Ti2MnIn (P4/mmm), at a pressure of 8 GPa
functional: DFT (r2SCAN)
average DOS within approximately ±0.2 eV of the Fermi level: 0.372 states/eV per atom
mean magnitude of the group velocity on the Fermi surface: 2.650 10⁵ m/s

Li2TlICl2 (I-42m)
functional: DFT-PBEsol
formation energy from the elements: -1.43 eV atom⁻¹

Ti4CO2N (P4/mmm)
functional: DFT (r2SCAN)
formation energy from the elements: -2.09 eV atom⁻¹

BaF2 (P63/mmc), at 12 GPa
functional: PET-MAD-S 1.6 (machine-learned potential)
volume per atom: 14.6 Å³/atom
experiment: BaF2 (Fm-3m) at ambient pressure: volume 19.86 Å³/atom (diffraction)